First-principles data

Q: What does DFT (PBE) give for the Nb_Al⁰ defect (next to 8 Al, 3 Nb and 1 Ta) in ordered Ta₀.₅Nb₀.₅Al₃ (space group C2/m) (24-atom simulation cell)?
A: The density of states within about 0.4 eV of the Fermi energy is 0.326 states/eV per atom.

Q: What does DFT (PBE) give for antiperovskite AlSc₃C?
A: The density of states within about 0.4 eV of the Fermi energy is 0.354 states/eV per atom.

Task: estimate the hybrid DFT (HSE06) result for ordered In₀.₅Ga₀.₅N (space group P3m1).
Answer: calculated largest eigenvalue gap in the neighborhood of the Fermi level 1.373 eV and calculated gap between the highest occupied and lowest unoccupied levels 1.373 eV
When In0.5Ga0.5N (alloy, wurtzite, P63mc) is measured, the band gap is 1.75 eV (film, 295 K, optical absorption).

Task: estimate the DFT (PBE) result for the Cd_Al defect in CuAu-I Al₀.₅Ga₀.₅As (1 in every 8 substituted) (remark: doubtful: the cell isn't fully relaxed).
Answer: calculated largest eigenvalue gap in the neighborhood of the Fermi level 0.605 eV and calculated gap between the highest occupied and lowest unoccupied levels 0.000 eV

Task: estimate the DFT (PBEsol) result for Sr2Bi2O4BrCl (space group Amm2) (remark: doubtful: it includes the strain energy of another functional's geometry).
Answer: alloy formation enthalpy from the Cmcm parent compounds SrBiO₂Br and SrBiO₂Cl 2.049 meV atom⁻¹

Task: estimate the DFT (PBEsol) result for VGaC₂ (space group Cm).
Answer: a-axis length 25.95 Å, cell parameter along the b axis 3.278 Å, unit-cell edge length c 5.571 Å and β (conventional cell) 93.69 degrees

Task: estimate the optB86b-vdW result for the V_Ta⁰ defect in TaSiC₂ (space group R3m) (28-atom simulation cell).
Answer: density of states within about 0.4 eV of the Fermi energy 0.244 states/eV per atom

Task: estimate the optB88-vdW result for an ultrathin sheet of VPBr (space group P3m1) (1-layer slab).
Answer: density of states within about 0.2 eV of the Fermi energy 0.866 states/eV per atom, spin polarization near the Fermi level 99.96 % and largest single-site spin moment (m_max) 1.029 Bohr magnetons

Task: estimate the DFT (PBE) result for a rutile MgF₂(001) slab (film 9.3 angstroms in thickness).
Answer: VBM depth below vacuum 8.0 eV

Task: estimate the DFT (PBEsol) result for an IrRu(101̄0) slab (space group P3̄m1) (film 9.4 angstroms in thickness).
Answer: specific surface energy 3.2 J/m^2

Task: estimate the HSEsol result for the S_N defect (site 1 of 2) in phenacite-type Ge₃N₄ (1 in every 16 substituted).
Answer: calculated largest eigenvalue gap in the neighborhood of the Fermi level 2.187 eV and calculated gap between the highest occupied and lowest unoccupied levels 0.000 eV

Q: What does DFT (PBE) give for an ordered Sc₀.₅In₀.₅N(010) slab (space group Pmmn) (film 9.2 angstroms in thickness)?
A: The VBM depth below vacuum is 4.1 eV.

Task: estimate the DFT (PBE) result for B2 FeRh (space group Pm-3m).
Answer: mean atomic volume 14 Å³/atom
As measured, it has a volume of 13.41 Å³/atom (diffraction).

Task: estimate the PBEsol+D3(BJ) result for an ultrathin sheet of ordered SnS₀.₅Se₁.₅ (space group P2₁/m) (3-layer).
Answer: hole conductivity effective mass (directional harmonic mean) 0.364 mₑ

Task: estimate the DFT (PBEsol) result for a Na₃PS₄(001) slab (space group I4̄3m) (film 13.8 angstroms in thickness).
Answer: VBM depth below vacuum 5.7 eV

Task: estimate the DFT (PBE) result for RuAlSc₂ (space group P4/mmm).
Answer: ΘD (elastic) 434.3 K

Task: estimate the DFT (PBE) result for a PtK₂F₆(101̄0) slab (space group P3̄m1) (film 20.4 angstroms in thickness).
Answer: EA 3.3 eV

Q: What does DFT (PBE) give for the (11-20) surface of 6R-CaGe2 (space group R-3m) (8.0 Å film) (remark: doubtful: it includes the strain energy of another functional's geometry)?
A: The specific surface energy is 0.8 J/m^2.

Task: estimate the r2SCAN+D4 result for β-GaS (space group P63/mmc).
Answer: calculated direct gap Eg,dir 2.152 eV
In the lab, it shows a smallest direct gap of 2.92 eV (modulated reflectance at room temperature).

Q: What does DFT (PBEsol) give for a (110) slab of argutite (GeO₂) (film 15.6 angstroms in thickness)?
A: The VBM depth below vacuum is 7.8 eV.

Task: estimate the DFT (PBEsol) result for a CuAgS(010) slab (space group Pnma) (film 4.0 angstroms in thickness).
Answer: VBM depth below vacuum 5.4 eV

Task: estimate the DFT (PBEsol) result for Sc₂YN₃ (space group Immm).
Answer: G_VRH 145.7 GPa, Hill-averaged Young's modulus 349.7 GPa, Poisson's ratio (Hill) 0.200, longitudinal wave speed cL in a polycrystal 8.826 km s⁻¹, vt (polycrystal) 5.405 km s⁻¹ and ΘD (elastic) 770.6 K

Q: What does r2SCAN+rVV10 give for the Pb_In defect in ordered In₀.₂₅Ga₀.₇₅S (space group P3m1) (1 in every 4 substituted)?
A: The calculated largest eigenvalue gap in the neighborhood of the Fermi level is 0.654 eV and the calculated gap between the highest occupied and lowest unoccupied levels is 0.000 eV.

Task: estimate the PBE+D3(BJ) result for a sheet of HfSnS2Se2 (space group P2/m) (3 layers).
Answer: mean nearest-neighbour (NN) spacing 2.605 Å, thickness between the outermost atoms 15.30 Å and average layer-to-layer distance 6.009 Å

Q: What does revPBE+D3(BJ) give for I substituting for S in In2SeS (space group R3m) (1 in 7) (remark: doubtful: it includes the strain energy of another functional's geometry)?
A: The substitutional energy is 1.3 eV.

Task: estimate the MACE-MPA-0 (machine-learned potential) result for ordered NiGe₀.₅Si₀.₅ (space group Pmc2₁).
Answer: mean atomic volume 13 Å³/atom

Task: estimate the r2SCAN+rVV10 result for a sheet of HfZr2SnS8 (space group Cm) (1 layer).
Answer: calculated direct gap Eg,dir 1.631 eV

Q: What does DFT (PBE) give for the Te_P defect in AlInPAs (space group Pmm2) (1 in every 8 substituted)?
A: The calculated largest eigenvalue gap in the neighborhood of the Fermi level is 0.986 eV and the calculated gap between the highest occupied and lowest unoccupied levels is 0.000 eV.

Task: estimate the DFT (PBEsol) result for an ordered In₀.₅Ga₀.₅Sb(112̄0) slab (space group P3m1) (film 6.7 angstroms in thickness).
Answer: EA 4.5 eV

Task: estimate the vdW-DF-cx result for the V_O⁰ defect in Ge₂N₂O (space group Cmc2₁) (30 atoms per supercell, pure elements as reference) (remark: doubtful: it includes the strain energy of another functional's geometry).
Answer: defect formation enthalpy ΔHf 2.9 eV

Q: What does DFT (LDA) give for a WVSi₄(010) slab (space group Cmmm) (film 11.7 angstroms in thickness)?
A: The density of states within about 0.2 eV of the Fermi energy is 0.589 states/eV per atom.

Q: What does DFT (PBEsol) give for the V_As⁰ defect (site 2 of 3) in Mg₃As₂ (space group P4₂/nmc) (40-atom simulation cell) (remark: doubtful: the moment doesn't fit the electron count, so bands are partly filled on this k-mesh)?
A: The total spin moment per cell is 0.557 Bohr magnetons and the largest single-site spin moment (m_max) is 0.018 Bohr magnetons.